Computed values

Formula	Symmetry	Case	expt.	Method	Remark	E_form [eV/atom]
W4TeS3Se4	Pm	-	-	r2SCAN	doubtful: it includes the strain energy of another functional's geometry	-0.64
TaW2S6	-	sheet	-	PBE+SOC	doubtful: it includes the strain energy of another functional's geometry	-0.88
CdZn2O3	P31m	-	-	PBEsol	-	-1.31
B2 MgY	-	-	formation enthalpy = -25.2 kJ/mol (powder)	r2SCAN	doubtful: it includes the strain energy of another functional's geometry	-0.13
SnPt2SSe5	Cm	sheet, 1 layer	-	PBE+D3(BJ)	-	-0.28
Na4BiSb3Se8	R-3m	-	-	PBE	-	-0.66
Sc2AlN3	Immm	-	-	LDA	doubtful: it includes the strain energy of another functional's geometry	-2.04
InGa4As3Sb2	Cm	-	-	PET-OMAD-S (machine-learned potential)	-	-0.20
TaAsP	C2/m	-	-	PBE	doubtful: it includes the strain energy of another functional's geometry	-0.56
Cd2STe	Pmn2_1	-	-	LDA	-	-0.50
Sc2F3Br3	R3	ultrathin sheet, 1L nanosheet	-	PBE+D3(BJ)	-	-2.82
Al3InSb3N	R3m	-	-	PBEsol	-	-0.11
CsK5Cl6	C2/m	-	-	PBE	-	-2.00
CoGa3	P42/mnm	-	formation enthalpy = -118 kJ/mol (give or take 0.023, by high-temperature direct synthesis calorimetry)	LDA	doubtful: it includes the strain energy of another functional's geometry	-0.32
Cd3ZnSe2S2	Pmm2	-	-	LDA	-	-0.64
Al4GeO8	C2/m	-	-	PBE	doubtful: it includes the strain energy of another functional's geometry	-2.70